Calculated properties

FeCoGe2 [No. 191] / r²SCAN / average volume per atom 14 Å³/atom
Ti2Fe3Sb [No. 164] / r²SCAN / average volume per atom 14 Å³/atom
Ca4TiO5 [I-4] / r2SCAN+U / average volume per atom 13 Å³/atom
Cs2PbSn [No. 73] / r2SCAN+rVV10 / average volume per atom 46 Å³/atom
ScNbO3 [No. 36] / r²SCAN / average volume per atom 12 Å³/atom
Zn8Se7S [P-42m] / HSE06 / average volume per atom 23 Å³/atom
MgFeGa [Pnma] / r²SCAN / average volume per atom 15 Å³/atom
IrSi2O6 [P-1] / r2SCAN+rVV10 / average volume per atom 12 Å³/atom
ZnTe [R3m] / HSE06+D3 / average volume per atom 28 Å³/atom [experiment: ZnTe (F-43m): volume 28.22 Å³/atom (diffraction)]
K4FeTe3 [No. 1] / r²SCAN / average volume per atom 38 Å³/atom
SnMoN2 [No. 39] / r2SCAN+rVV10 / average volume per atom 14 Å³/atom
ScIn3O6 [No. 191] / r²SCAN / average volume per atom 13 Å³/atom